Calculated properties

At the CHGNet 0.3.0+D3(BJ) (machine-learned potential) level, InGaSSe (R3m) (-0.8% biaxial strain in the (0001) plane) shows an average volume per atom of 24.3 Å3/atom.
At the mBEEF level, Pd9NiSb2 (P4/mmm) shows an average DOS within approximately ±0.4 eV of the Fermi level of 0.722 states/eV per atom, a spin polarization near EF of -38.54 % and a largest single-site spin moment (m_max) of 1.145 μ_B.
According to r2SCAN, MgCd2SnO4 (Imm2) (at 10 GPa) has an average DOS within approximately ±0.2 eV of the Fermi level of 0.066 states/eV per atom.
At the EAM (force field) level, FePdCu2 (I-4m2) shows a softest optical mode frequency at q = 0 (negative if unstable) of 144.7 cm-1.
According to PBEsol, VCo2Ge (Fm-3m) has a K0 of 223 GPa.
According to LDA, Zr3ZnIn2 (P4/mmm) has a ΔEf of -0.39 eV per atom.
According to LAK, kagome FeGe (+3% uniaxial strain along [0001]) has a net spin moment of 1.22 μB/atom. Experimentally, unstrained FeGe (cubic B20, P213) has a saturation moment per atom of 0.5 μB.
According to PBEsol, Zr2C (P-3m1) has a K0 of 120 GPa.
According to PBEsol+D3, Te2I (C2/m) has an average volume per atom of 35.7 Å3/atom. As measured, Te2I (Pnma) has a volume of 35.98 Å³/atom (diffraction).
At the LDA level, MnAsS4 (C2/m) (spins 120° spiral) shows a largest single-site spin moment (m_max) of 2.149 μ_B and a relative total energy (ferromagnetic start = 0) of 48.04 meV per Mn atom.
According to r2SCAN, K2NaLaF6 (I4/m) has a ΔEf of -3.49 eV per atom.
According to PBEsol, Fe7Ni3 (C2/m) has a shortest Ni–neighbor distance in the first coordination shell of 2.443 Å and a longest Ni bond length in the first coordination shell of 2.525 Å.
At the HSE06 level, Ti2CoSb (P21/m) (on the lattice of Zr2CoSb) shows a calculated band gap Eg of 0.00 eV.
At the rVV10 level, Al2TeSe4 (C2/m) (on the lattice of Ga2TeSe4) shows an effective mass of electrons of 0.24 m₀.
At the PET-MAD-S 1.6+D3(BJ) (machine-learned potential) level, BaLuLiTe3 (P21/m) shows an average volume per atom of 32.2 Å3/atom.
At the r2SCAN level, Ag2HgSnSSe3 (Cm) shows an average volume per atom of 27.2 Å3/atom.
At the LDA level, Y2PdAu3Ga4 (P-4m2) (on the lattice of Y2PdCu3Ga4) shows an average DOS within approximately ±0.2 eV of the Fermi level of 0.450 states/eV per atom.
At the r2SCAN+D3(BJ) level, AgHgS (Ima2) shows a ΔEf of -0.08 eV per atom.
At the HSE06 level, NbMoCo (P1) shows a calculated band gap Eg of 0.00 eV.
At the LDA level, ordered Sc0.2Al0.8N (Immm) shows a calculated band gap Eg of 1.61 eV. Measurements on Sc0.2Al0.8N (alloy, P63mc) find a band gap of 5.0 eV (film, absorption edge from spectroscopic ellipsometry).
At the r2SCAN level, Ti6Ge2Pt (P-62m) shows a calculated band gap Eg of 0.00 eV.
According to r2SCAN, WRh2Al (P4/mmm) (-1% biaxial strain in the (100) plane) has an average DOS within approximately ±0.2 eV of the Fermi level of 0.263 states/eV per atom, an avg. Fermi velocity vF of 6.899 10⁵ m/s, an E_strained − E_unstrained of 4.677 meV atom⁻¹ and an avg. in-plane stress (+ = tension) of -5.604 GPa.
According to WC, Tl2NaSmCl6 (Fm-3m) has an average DOS within approximately ±0.2 eV of the Fermi level of 1.057 states/eV per atom, a spin polarization near EF of 100 % and a largest single-site spin moment (m_max) of 5.130 μ_B.
According to PBEsol+SOC, CoAgCu2 (P2/m) has an average DOS within approximately ±0.2 eV of the Fermi level of 0.811 states/eV per atom, a largest single-site spin moment (m_max) of 1.463 μ_B and a largest single-atom μ_orb (magnitude) of 0.111 μ_B.